DFT (PBEsol) run on Cs₂GeI₆ [#225] finished: lattice constant a = 11.33 Å, density = 5.027 g/cm³, mean distance to the nearest neighbour = 3.043 Å, shortest distance from Ge to its first shell of neighbours = 2.768 Å, longest distance from Ge to its first shell of neighbours = 2.768 Å
r2SCAN meta-GGA run on SnSi₇ [#8], +1.5% uniaxial strain along [100] finished: theoretical smallest direct gap = 0.536 eV
PBE+D4 run on InGaN2 [R-3m] finished: theoretical band gap = 0.6 eV; vs measured: In0.5Ga0.5N (alloy, wurtzite, P63mc): band gap 1.75 eV (film, 295 K, optical absorption)
DFT (PBE) run on Sr₃CdFe₂O₆ [#12] finished: density of states within about 0.4 eV of the Fermi level = 0.332 states/eV per atom, spin polarisation near the Fermi level = -53.94 %, largest spin moment on one atom = 2.994 μB
r2SCAN meta-GGA run on HfSiC₂ [#156] finished: hole mass (harmonic mean over directions) = 0.869 m_e
DFT (PBE) run on Sr₂HfTiO₆ [#25], +1.5% biaxial strain in the (010) plane finished: mean electron effective mass = 1.75 m_e
DFT (PBE) run on Co₂Pd₂SiGe [#6] finished: theoretical band gap = 0.0 eV
DFT (PBE) run on face-centered cubic Ag finished: volume = 18 Å³/atom; vs measured: volume 17.05 Å³/atom (293 K, diffraction)
optB88-vdW run on CdI2-type PtSe₂ (remark: doubtful: it relaxed to a cell whose proportions differ from the given one's by over 8%) finished: bulk modulus = 43 GPa
PBE+rVV10L run on Ge₃Si₅ [#156], -3% biaxial strain in the (0001) plane, other dimensions held finished: energy relative to the unstrained cell = 27.43 meV/atom, mean in-plane stress, positive in tension = -7.178 GPa
DFT (PBE) run on W₂MoO₉ [#65], +2% biaxial strain in the (001) plane, other dimensions held (remark: doubtful) finished: energy relative to the unstrained cell = 15.49 meV/atom
PET-OMAD-S (machine-learned potential) run on Hg₂SSe [#8], +0.8% biaxial strain in the (010) plane finished: volume = 27 Å³/atom
r2SCAN meta-GGA run on Mg₆SeTe₅ [#65], +2.4% biaxial strain in the (001) plane finished: energy relative to the unstrained cell = 8.490 meV/atom, mean in-plane stress, positive in tension = 2.079 GPa
DFT (PBE) run on RuTe2 [Pa-3] finished: longitudinal speed of sound in a polycrystal = 4.963 km/s, transverse speed of sound in a polycrystal = 2.961 km/s, elastic Debye temperature = 345.6 K
SevenNet-0 (machine-learned potential) run on LuMnCo [#74] (remark: not the ground state) finished: shear modulus (Hill average) = 22.00 GPa, Young's modulus (Hill average) = 60.72 GPa
DFT (PBEsol) run on Ta3Nb3Ga2 [Pmm2] finished: density of states within about 0.2 eV of the Fermi level = 1.335 states/eV per atom
DFT (PBE) run on YVCo₃B [#191] finished: formation energy = -0.4 eV/atom
PET-OMAD-S (machine-learned potential) run on kyanite (Al2SiO5) [P-1] finished: volume = 9 Å³/atom; vs measured: volume 9.19 Å³/atom (diffraction)
PBE+U run on Li₃Mn₂NiO₆ [#12] finished: lattice constant a = 12.63 Å, lattice constant b = 2.989 Å, lattice constant c = 5.965 Å, β of the conventional cell = 103.8 °
PBE+D3(BJ) run on ZrSSe [#156] finished: volume = 23 Å³/atom
DFT (PBEsol) run on HfTiB₂ [#26], -1.5% biaxial strain in the (001) plane finished: longest distance from Hf to its first shell of neighbours = 2.555 Å, strain normal to the (001) plane = 0.814 %
GW (G₀W₀@PBE) run on ScGaN2 [P3m1] finished: theoretical smallest direct gap = 2.873 eV
MACE-MPA-0 (machine-learned potential) run on CrFe₄ [#12], +3.6% uniaxial strain along [001], other dimensions held finished: energy relative to the unstrained cell = 15.50 meV/atom, uniaxial stress, positive in tension = 11.26 GPa
DFT (PBEsol) run on Sn2Si3 [Cm], -1% biaxial strain in the (001) plane finished: volume = 25 Å³/atom